First-principles data

Ba7IrB6O18 (space group No. 148) | r2SCAN meta-GGA | site-resolved magnetic moment (Ir) 0.48 μ_B
NbMo4Cr (space group P4/mmm) | r2SCAN meta-GGA | site-resolved magnetic moment (Nb) -0.07 μ_B | site-resolved magnetic moment (Cr) 1.31 μ_B
AmBi6O12 (space group No. 148) | r2SCAN meta-GGA | site-resolved magnetic moment (Am) 3.50 μ_B
CeAgCs2Br6 (space group No. 225) | r2SCAN+U | site-resolved magnetic moment (Ce) 1.01 μ_B
CrSBr (space group No. 59) | r2SCAN+rVV10 | site-resolved magnetic moment (Cr) 2.78 μ_B | site-resolved magnetic moment (S) -0.11 μ_B; vs experiment: ordered moment 3.09 μB (for Cr, at 1.8 K, by neutron diffraction, on a powder)
Ni15Mg2Sr2 (space group No. 166) | r2SCAN meta-GGA | site-resolved magnetic moment (Sr) -0.05 μ_B | site-resolved magnetic moment (Mg) -0.03 μ_B
Pt2Pd3Rh2 (space group No. 2) | r2SCAN meta-GGA | site-resolved magnetic moment (Rh) 1.18 μ_B | site-resolved magnetic moment (Pt) 0.50 μ_B
ordered Hf0.25Zr0.75Fe2 (space group No. 160) | r2SCAN meta-GGA | site-resolved magnetic moment (Hf) -0.61 μ_B